DFT results

| Compound | Space group | System | Theory | Remark | Result | measured |
|---|---|---|---|---|---|---|
| tetragonal Pb3Zn2Te5 | I-4m2, No. 119 | - | PET-OMat-S (machine-learned potential) | - | formation energy from the elements -0.3 eV/atom | - |
| rhombohedral ordered Cd0.8Hg0.2S0.6Te0.4 | R3m, No. 160 | - | hybrid DFT (HSE06) | - | electron effective mass m* 0.10 m_0 | - |
| hexagonal ordered GaSe0.75S0.25 | P63mc, No. 186 | (0001) plane strained biaxially by -1.2% | HSE06+D3(BJ) | - | calculated Eg 1.9 eV | - |
| trigonal TiAl2Si2 | P-3m1, No. 164 | - | DFT (r2SCAN) | - | volumetric mass density 3.109 g/cm³; mean distance to the closest neighbouring atom 2.491 angstrom; unit-cell parameter a 4.077 angstrom; c 5.862 angstrom; average distance from the Ti site to its 6 nearest neighbors 2.716 angstrom | - |
| trigonal ordered Cd0.5Hg0.5S | P3m1, No. 156 | - | vdW-DF2 | - | average volume per atom 29 Å^3/atom | - |
| orthorhombic Ta3Nb2W | Cmmm, No. 65 | - | hybrid DFT (HSE06) | - | N(E) within ~0.4 eV of EF 0.970 states/eV per atom; highest Γ-point phonon frequency of the simulation cell 204.4 cm-1; alloy formation enthalpy from the Cmmm parent compounds Nb5W and Ta5W -1.571 meV atom⁻¹ | - |
| Rb3Al2GaBi3H3 | R3 | - | MACE-MPA-0 (machine-learned potential) | - | compression modulus 21 GPa | - |
| monoclinic ordered PbSe0.5S0.5 | C2/m, No. 12 | - | r²SCANh+SOC | - | calculated Eg 0.5 eV | PbSe0.5S0.5 (alloy, Fm-3m): band gap = 0.33 eV (300 K) |
| orthorhombic Ba2Mn2FeCoP4 | C222, No. 21 | - | r²SCAN+SOC | - | average volume per atom 18 Å^3/atom | - |
| orthorhombic CaSnTi2O6 | Amm2, No. 38 | - | mBJ | - | hole conductivity effective mass (directional harmonic mean) 1.501 m_0 | - |
| trigonal Sc2PtGa3 | P3m1, No. 156 | - | DFT (PBEsol) | - | N(E) within ~0.2 eV of EF 0.564 states/eV per atom; G_VRH 46.62 GPa; Young's modulus (Voigt–Reuss–Hill average) 120.7 GPa; elastic stiffness coefficient c11 195.0 GPa; elastic stiffness coefficient c12 99.99 GPa; elastic stiffness coefficient c13 72.95 GPa | - |
| SrAl2H2 | P-3m1 | - | DFT (r2SCAN) | - | formation energy from the elements -0.4 eV/atom | - |
| chalcopyrite magnesium silicon phosphide | I-42d, No. 122 | ε_[100] = +1%, uniaxial | DFT (PBEsol) | - | average volume per atom 21 Å^3/atom | unstrained MgSiP2 (I-42d): volume = 20.65 Å³/atom (diffraction) |
| monoclinic Rb2KInI2Br2 | P2/m, No. 10 | - | DFT (PBEsol) | - | average ε∞ 3.432; long-wavelength index of refraction (isotropic average) 1.853 | - |
| rhombohedral Ba4MgS5 | R-3m, No. 166 | - | DFT (PBEsol) | - | formation energy from the elements -1.9 eV/atom | - |
| tetragonal LaNb2Ru3 | P4/mmm, No. 123 | - | MS-B86bl | - | N(E) within ~0.2 eV of EF 0.650 states/eV per atom | - |
| monoclinic Na2SrI4 | C2/m, No. 12 | - | SCAN | - | hole conductivity effective mass (directional harmonic mean) 1.945 m_0 | - |
| tetragonal ordered HgS0.25Se0.25Te0.5 | P-42m, No. 111 | - | Stillinger-Weber (force field) | - | compression modulus 49 GPa | - |
| tetragonal Ti4NbCo5 | P4/mmm, No. 123 | - | SevenNet-0 (machine-learned potential) | - | formation energy from the elements -0.4 eV/atom | - |
| tetragonal MnPd5P | P4/mmm, No. 123 | - | hybrid DFT (HSE06) | - | calculated Eg 0.0 eV | - |
| trigonal HfZrC | P3m1, No. 156 | - | PET-OMAD-S (machine-learned potential) | - | frequency of the lowest Γ-point optical mode (negative values denote imaginary frequencies) 155.1 cm-1 | - |
| Rb2AsF5 | I4mm | - | DFT (r2SCAN) | - | frequency of the lowest Γ-point optical mode (negative values denote imaginary frequencies) 60.03 cm-1 | - |
| Cu3Au-type NiPt3 | - | - | DFT-LDA | without LO-TO splitting | highest phonon wavenumber at q = 0 (without LO–TO splitting) 218 cm-1 | - |
| trigonal ZrPbPtS6 | P3m1, No. 156 | - | r²SCAN+rVV10 | - | volumetric mass density 5.797 g/cm³; mean distance to the closest neighbouring atom 2.541 angstrom; unit-cell parameter a 3.664 angstrom; c 16.89 angstrom; average distance from the Pb site to its 6 nearest neighbors 2.644 angstrom | - |